Within PET-MAD-S 1.6 (machine-learned potential), rhombohedral Ag3Ru4 (R-3m) (-1% biaxial strain in the (0001) plane) is found to have a volume of 14.8 Å³/atom. Within DFT (PBEsol), orthorhombic BaTiBi2 (Cmcm) is found to have a volume of 32.2 Å³/atom. Within PET-OMat-S (machine-learned potential), orthorhombic Ag2Co5Cu (Cmmm) is found to have a volume of 12.8 Å³/atom. Within PET-OMAD-S (machine-learned potential), monoclinic ordered AgCdIn0.5Ga0.5 (Pm) is found to have a volume of 19.3 Å³/atom. orthorhombic VSnS3Se (Ima2) (-2% biaxial strain in the (001) plane) was studied in r2SCAN meta-GGA, where its volume equals 21.8 Å³/atom. Within r²SCAN+D3(BJ), orthorhombic ordered GaP0.4As0.2Sb0.4 (Imm2) is found to have a volume of 23.7 Å³/atom. Within PET-OMat-S (machine-learned potential), hexagonal MgHCl (P63/mmc) is found to have a volume of 20.2 Å³/atom. rutile GeO2 was studied in rigid-ion Morse (force field), where its volume equals 9.4 Å³/atom. Experiment gives it a volume of 9.23 Å³/atom (diffraction). Within MS1, monoclinic Y2O3 is found to have a volume of 13.9 Å³/atom. Measurements on Y2O3 (Ia-3) find a volume of 14.89 Å³/atom (diffraction). Within r2SCAN meta-GGA, tetragonal Ga3BiTe2 (I4/mmm) is found to have a volume of 25.5 Å³/atom. Within MACE-MPA-0 (machine-learned potential), rhombohedral Ti2Co3Ag2 (R3m) is found to have a volume of 14.6 Å³/atom. trigonal K2LiCrH6 (P-3m1) was studied in WC, where its volume equals 13.7 Å³/atom. Within PET-OMat-S (machine-learned potential), AgAlS2 (Fdd2) is found to have a volume of 21.6 Å³/atom. When AgAlS2 (P3m1) is measured, the volume is 18.14 Å³/atom (diffraction). Within DFT (PBEsol), monoclinic SrAuSe2 (C2/m) is found to have a volume of 27.0 Å³/atom. Within r2SCAN meta-GGA, hematite (Fe2O3) is found to have a volume of 10.3 Å³/atom. Experiment gives it a volume of 10.06 Å³/atom (diffraction). tetragonal Li4Sr4Bi3Sb (I4mm) (+0.75% uniaxial strain along [100]) was studied in DFT (PBEsol), where its volume equals 28.2 Å³/atom. Within DFT (PBEsol), tetragonal PtPd2In (P4/mmm) is found to have a volume of 15.7 Å³/atom. orthorhombic VTe5 (Cmcm) was studied in rVV10, where its volume equals 32.4 Å³/atom. Gd3Al5O12 garnet was studied in r2SCAN meta-GGA, where its volume equals 11.1 Å³/atom. Within DFT (PBEsol), rhombohedral Na2CuSnCl6 (R3) (at 2 GPa) is found to have a volume of 22.3 Å³/atom. Within HSE06+D3, YbOCl (R-3m) (-1% uniaxial strain along [11-20]) is found to have a volume of 18.2 Å³/atom. C11b Cr2Al (+1% uniaxial strain along [100]) was studied in r²SCAN+rVV10, where its volume equals 12.3 Å³/atom. Within MACE-MPA-0 (machine-learned potential), Ru3Co2Ni5 (R-3m) is found to have a volume of 12.2 Å³/atom. Within r2SCAN meta-GGA, cubic Pt7Ge (Fm-3m) (-2% uniaxial strain along [110]) is found to have a volume of 15.2 Å³/atom. Within r2SCAN meta-GGA, tetragonal YLuCr2O8 (I-4m2) (no spin) is found to have a volume of 13.0 Å³/atom. Within SevenNet-0 (machine-learned potential), tetragonal PbAg2S2 (I41/amd) is found to have a volume of 24.3 Å³/atom. Within MACE-MPA-0 (machine-learned potential), Cs2MoBr5I (I4mm) (-1.5% biaxial strain in the (001) plane) is found to have a volume of 38.3 Å³/atom. Re3Si (Fm-3m) was studied in DFT (PBEsol), where its volume equals 13.9 Å³/atom. D019 MoIr3 was studied in DFT (PBEsol), where its volume equals 14.2 Å³/atom. Experiment gives it a volume of 14.29 Å³/atom (diffraction). Within r2SCAN meta-GGA, tetragonal Hf2TiRu (P4/mmm) (+1.5% biaxial strain in the (001) plane) is found to have a volume of 18.5 Å³/atom. Within SOGGA11, monoclinic Rh4NiPtAl6 (C2/m) is found to have a volume of 13.6 Å³/atom. NbB (I41/amd) (at 10 GPa) was studied in CHGNet 0.3.0 (machine-learned potential), where its volume equals 11.1 Å³/atom. As measured, NbB (Cmcm) at ambient pressure has a volume of 11.39 Å³/atom (diffraction).